Computed values

r2SCAN predicts that SnSSe [No. 164] (on the lattice of WSSe) has a DOS within ~0.2 eV of EF of 0.457 states/eV per atom.
PBEsol gives TaW2Mo2C5 [No. 156] a DOS within ~0.2 eV of EF of 0.290 states/eV per atom.
LDA gives 1T-niobium(IV) selenide [No. 164] a DOS within ~0.2 eV of EF of 0.528 states/eV per atom and an average electron speed at the Fermi level of 5.335 10⁵ m/s.
PW91 gives TaNb2C3 [Immm] (-3.6% biaxial strain in the (100) plane, other dimensions held) a DOS within ~0.2 eV of EF of 0.316 states/eV per atom.
PBEsol gives Mn2AsBr [No. 160] a DOS within ~0.2 eV of EF of 0.493 states/eV per atom, an average electron speed at the Fermi level of 2.617 10⁵ m/s and a largest single-site spin moment (m_max) of 3.156 μ_B.
rev-vdW-DF2 predicts that Ag2CoAl [No. 123] (remark: doubtful) has a DOS within ~0.2 eV of EF of 0.601 states/eV per atom.
LDA predicts that Ir3Te5Se [No. 8] (+1.6% biaxial strain in the (010) plane) has a DOS within ~0.2 eV of EF of 0.211 states/eV per atom.
TPSS predicts that Pd2Ge [No. 194] has a DOS within ~0.2 eV of EF of 0.566 states/eV per atom.
WC predicts that ZrLi [No. 221] has a DOS within ~0.2 eV of EF of 1.014 states/eV per atom and an average electron speed at the Fermi level of 3.318 10⁵ m/s.
PBEsol gives TaNbTiN3 [No. 38] a DOS within ~0.2 eV of EF of 0.484 states/eV per atom.
AM05 predicts that SnGeSi [No. 44] (remark: doubtful) has a DOS within ~0.2 eV of EF of 0.064 states/eV per atom.
LDA predicts that La2ScNb [No. 25] has a DOS within ~0.2 eV of EF of 1.320 states/eV per atom and an average electron speed at the Fermi level of 2.550 10⁵ m/s.
PBEsol predicts that NiCu5 [No. 123] (+0.5% uniaxial strain along [100]) has a DOS within ~0.2 eV of EF of 0.465 states/eV per atom, a ΔE vs. the undeformed cell of 0.146 meV atom⁻¹ and a tension-positive uniaxial stress of 0.798 GPa.
PBEsol gives MnVO3 [No. 161] a DOS within ~0.2 eV of EF of 0.538 states/eV per atom and a largest single-site spin moment (m_max) of 3.637 μ_B.
PBEsol gives Fe3Ni3AlSb [No. 38] (-0.75% biaxial strain in the (001) plane) a DOS within ~0.2 eV of EF of 0.782 states/eV per atom, a spin polarization around the Fermi energy of -28.43 %, a largest single-site spin moment (m_max) of 1.986 μ_B, a ΔE vs. the undeformed cell of 1.421 meV atom⁻¹ and a mean biaxial stress (tension positive) of -2.523 GPa.
r2SCAN predicts that Zr2PtCu [P4/mmm] has a DOS within ~0.2 eV of EF of 0.839 states/eV per atom and an average electron speed at the Fermi level of 3.865 10⁵ m/s.
PBEsol gives ordered Hf0.75Ti0.25N [No. 166] (+3% biaxial strain in the (0001) plane) a DOS within ~0.2 eV of EF of 0.325 states/eV per atom, a ΔE vs. the undeformed cell of 28.02 meV atom⁻¹ and a mean biaxial stress (tension positive) of 13.79 GPa.
LAK predicts that Nb2SC MAX phase has a DOS within ~0.2 eV of EF of 0.384 states/eV per atom.
WC gives NiSi [Pmmn] a DOS within ~0.2 eV of EF of 0.274 states/eV per atom and an average electron speed at the Fermi level of 5.873 10⁵ m/s.
LDA predicts that MoReSe4 [P-6m2] has a DOS within ~0.2 eV of EF of 0.621 states/eV per atom.
PBE predicts that MgSn3O4 [No. 6] (on the lattice of MgZn3O4) has a DOS within ~0.2 eV of EF of 0.102 states/eV per atom.
rev-vdW-DF2 gives ferrous selenide [No. 129] (remark: doubtful) a DOS within ~0.2 eV of EF of 0.752 states/eV per atom, an average electron speed at the Fermi level of 2.487 10⁵ m/s, a polarization-averaged intraband plasma energy of 2.806 eV, a bare in-plane plasma frequency ωp,ab of 3.394 eV, an intraband plasma energy for polarisation parallel to the c axis of 0.759 eV and a ⟨ρλ⟩ (orientational average) of 17.66 10⁻¹⁶ Ω m². In the lab, FeSe (P4/nmm) shows a plasma energy of 1.36 eV (roughly, in the basal plane, from two Drude terms together, at 8 and 300 K, by infrared and optical reflectance, on a film).
r2SCAN+rVV10 gives Bi2SbTe3 [No. 164] (-0.8% biaxial strain in the (0001) plane) a DOS within ~0.2 eV of EF of 0.635 states/eV per atom.
r2SCAN gives Ni2CuSn [F-43m] (at 1.5 GPa) a DOS within ~0.2 eV of EF of 0.526 states/eV per atom and an average electron speed at the Fermi level of 6.508 10⁵ m/s.